First-principles data

Q: What does LAK give for BC8 elemental tin?
A: The V/N is 35 A^3/atom.
In the lab, Sn (I41/amd) shows a volume of 27.05 Å³/atom (diffraction).

Task: estimate the r2SCAN meta-GGA result for orthorhombic NbW₂ (Fmmm).
Answer: V/N 16 A^3/atom

Task: estimate the r2SCAN meta-GGA result for rhombohedral H₃Cu₂O₃I (R3̄m).
Answer: V/N 12 A^3/atom

Q: What does MACE-MPA-0 (machine-learned potential) give for orthorhombic Pb₅Hf₄ZrO₁₅ (Cmm2) (under biaxial strain of +1% in the (001) plane)?
A: The V/N is 15 A^3/atom.

Task: estimate the PET-MAD-S 1.6 (machine-learned potential) result for monoclinic CoNiSi₄ (C2/m) (+1.5% [001] uniaxial strain).
Answer: V/N 13 A^3/atom

Task: estimate the WC result for hexagonal K₂Hg₂BiSb (P6̄m2) (at 3 GPa).
Answer: V/N 30 A^3/atom

Task: estimate the r2SCAN+D3(BJ) result for monoclinic LiAsBr₄ (C2/m).
Answer: V/N 26 A^3/atom

Q: What does DFT (PBEsol) give for cubic LiPt₇ (Fm3̄m)?
A: The V/N is 15 A^3/atom.
When LiPt7 (Fm-3m) is measured, the volume is 14.41 Å³/atom (diffraction).

Q: What does rigid-ion Morse (force field) give for perovskite gadolinium scandium oxide (under biaxial strain of -1.5% in the (001) plane)?
A: The V/N is 12 A^3/atom.
In experiments on unstrained GdScO3 (Pnma), the volume is 12.47 Å³/atom (diffraction).

Task: estimate the DFT (PBEsol) result for rhombohedral TiTaC₂ (R3̄m) (under biaxial strain of +0.5% in the (0001) plane).
Answer: V/N 11 A^3/atom

Q: What does DFT (PBE) give for cubic Rb₂AgAsI₆ (Fm3̄m) (at 2 GPa)?
A: The V/N is 38 A^3/atom.

Q: What does DFT (PBEsol) give for tetragonal Pb₂HfSnO₆ (P4/mmm)?
A: The V/N is 14 A^3/atom.

Q: What does DFT (PBEsol) give for rhombohedral Sc₃In₂N₅ (R3̄m) (under biaxial strain of -0.8% in the (0001) plane)?
A: The V/N is 12 A^3/atom.

Q: What does PET-MAD-S 1.6 (machine-learned potential) give for orthorhombic Ga₂AlAs₃ (Imm2)?
A: The V/N is 23 A^3/atom.

Q: What does PET-MAD-S 1.6 (machine-learned potential) give for trigonal AlB₅N₆ (P31m)?
A: The V/N is 7 A^3/atom.

Task: estimate the DFT (PBEsol) result for rutile-type tungsten(IV) oxide.
Answer: V/N 11 A^3/atom
Measurements on WO2 (P21/c) find a volume of 11.09 Å³/atom (diffraction).